First-principles data

DFT (r2SCAN) run on BrCl5Cs2Ru in No. 107, under uniaxial strain of -1.5% in the [100] direction finished: V/N = 31 Å³/atom
DFT (r2SCAN) run on Cd2Pb4SeTe5 in No. 12, -1% isotropic strain within the (001) plane finished: V/N = 32 Å³/atom
DFT (PBEsol) run on BaCa2Cu2Ga2 in R-3m finished: V/N = 26 Å³/atom
PET-OMat-S (machine-learned potential) run on Rb2K2ZnP2 in R-3m finished: V/N = 37 Å³/atom
hybrid DFT (HSE06) run on Al2As3In2P in No. 35, +1.5% isotropic strain within the (001) plane finished: V/N = 25 Å³/atom
TM run on ZnGeN2 (zinc germanium nitride) in No. 166 finished: V/N = 13 Å³/atom [expt.: ZnGeN2 (Pna21): volume 11.40 Å³/atom (diffraction)]
OFR2 run on Au5Co in No. 123 finished: V/N = 16 Å³/atom
MACE-MPA-0 (machine-learned potential) run on Ag2Mg4Pd in No. 166 finished: V/N = 20 Å³/atom
DFT (PBEsol) run on GePb4S5 in No. 79, -0.8% isotropic strain within the (001) plane finished: V/N = 24 Å³/atom
DFT (r2SCAN) run on CsZnCdBO3Cl2 in R3, at 1.5 GPa finished: V/N = 24 Å³/atom
DFT (PBEsol) run on Cd2Pb2Se5Sn in No. 2, at p = 1 GPa finished: V/N = 25 Å³/atom
EAM (force field) run on Fe6NiPd5 in No. 71 finished: V/N = 13 Å³/atom
DFT (r2SCAN) run on CdCl6K2Sn in No. 146 finished: V/N = 30 Å³/atom
vdW-DF-C09 run on Ba2ZrGeO6 in P4/mmm finished: V/N = 13 Å³/atom
SevenNet-l3i5 (machine-learned potential) run on Au2F6Li in No. 150 finished: V/N = 15 Å³/atom
rVV10 run on Ge2H4O2SSe in No. 7, at p = 4 GPa finished: V/N = 13 Å³/atom
GFN1-xTB (tight binding) run on SSe7TaW3 in No. 156, under uniaxial strain of -1% in the [11-20] direction finished: V/N = 18 Å³/atom
DFT (r2SCAN) run on HfInZr4 in No. 65 finished: V/N = 23 Å³/atom
PET-OMat-S (machine-learned potential) run on In2PdRh in No. 123, initialized in form 1 of P4/mmm finished: V/N = 18 Å³/atom
DFT (r2SCAN) run on C4TaWZr2 in No. 166 finished: V/N = 12 Å³/atom
DFT (PBEsol) run on CuMn2O4 (copper manganite) in No. 227, ↑↑ spin arrangement finished: V/N = 10 Å³/atom [expt.: CuMn2O4 (Fd-3m): volume 10.25 Å³/atom (diffraction)]
r2SCAN+rVV10 run on Ga2Ge2Te5 in No. 164, +1% isotropic strain within the (0001) plane finished: V/N = 27 Å³/atom
PET-OMat-S (machine-learned potential) run on monoclinic nickel tungstate finished: V/N = 11 Å³/atom [expt.: volume 10.65 Å³/atom (diffraction)]
DFT (r2SCAN) run on Ge2O7Sr3 in No. 139, under uniaxial strain of -1.5% in the [110] direction finished: V/N = 12 Å³/atom
DFT (r2SCAN) run on Cl2CuMg2O2 in No. 139 finished: V/N = 15 Å³/atom
r2SCAN+rVV10 run on CuCd2Sn3O6 in P4mm finished: V/N = 16 Å³/atom
MACE-MPA-0 (machine-learned potential) run on Ba3Bi2Se7 in No. 139 finished: V/N = 34 Å³/atom
DFT (PBEsol) run on Hg2MgS3 in No. 164 finished: V/N = 20 Å³/atom
rev-vdW-DF2 run on ordered GeTe0.5Se0.5 in No. 123, under uniaxial strain of -0.5% in the [110] direction finished: V/N = 25 Å³/atom
DFT (PBEsol) run on Ba5Hf4S13 in No. 139 finished: V/N = 25 Å³/atom
vdW-DF2 run on BiO6Y3 in No. 148 finished: V/N = 17 Å³/atom
DFT (PBEsol) run on HfZrTi2Si8 in Pm, +0.8% biaxial strain in the (100) plane finished: V/N = 15 Å³/atom